DFT results

crystal; space group; case; experimental value; theory; remark; result
Pt₇Co; #225; at the lattice parameters of Ru₇Co; -; PBEsol; -; total magnetic moment per atom 0.41 μB per atom
MnPdPtO₆; #163; FM; -; r2SCAN+rVV10; -; cell volume per atom 11.1 Å3/atom
TiNbW₂C₃; #8; -; -; mBEEF; -; formation enthalpy -0.42 eV atom⁻¹
Cu₂CoAl₄; #123; -; -; r²SCAN; -; "N(E) within ~0.2 eV of EF 0.397 states/eV per atom; G_Hill 75.05 GPa; Hill-averaged Young's modulus 189.8 GPa; c11 256.2 GPa; c12 41.86 GPa; c13 99.63 GPa"
tetragonal scheelite BiVO₄; -; under uniaxial strain of -2% in the [001] direction; -; HSE06; -; average transverse strain 0.613 %
Sb₇PS₁₂; #6; -; -; B3LYP; -; calculated direct gap Eg,dir 2.101 eV
C₄H₂N₂O₄; #14; -; -; r2SCAN+D3(BJ); -; calculated direct gap Eg,dir 2.551 eV
Cu₂NCl; #187; -; -; r²SCAN; doubtful: it includes the strain energy of another functional's geometry; formation enthalpy 0.39 eV atom⁻¹
Ba2SnTe3; C2/c; -; -; r2SCAN-L; doubtful; average electron effective mass 0.32 mₑ
FeSi₄O₄; #65; -; -; HSE06; -; total magnetic moment per atom 0.28 μB per atom
Ni₁₂AlAgCu₂; #2; biaxially strained by -1.5% in the (010) plane; -; HSE06; -; "N(E) within ~0.4 eV of EF 0.290 states/eV per atom; electron spin polarization in an energy window around EF -27.81 %; largest single-site spin moment (m_max) 0.976 μ_B"
A15 Cr₃Ir; -; pressurized to 15 GPa; -; MS2; -; N(E) within ~0.2 eV of EF 1.286 states/eV per atom
Fe₃Co₄Sn₂; #164; -; -; SevenNet-l3i5 (machine-learned potential); -; "c11 244.6 GPa; c12 149.5 GPa; c13 115.6 GPa; c33 249.1 GPa; c44 27.47 GPa"
CeNiHg; #189; -; -; PBEsol; -; N(E) within ~0.2 eV of EF 1.677 states/eV per atom
BaFeIrO6; P312; at 1.5 GPa; -; PBEsol; -; "G_Hill 39.37 GPa; Hill-averaged Young's modulus 105.3 GPa; c11 221.1 GPa; c12 129.7 GPa; c13 65.16 GPa; c33 110.8 GPa"
SrZrO₃; #63; -; SrZrO3 (Pnma): volume = 13.79 Å³/atom (diffraction); MACE-MPA-0+D3(BJ) (machine-learned potential); -; cell volume per atom 14.1 Å3/atom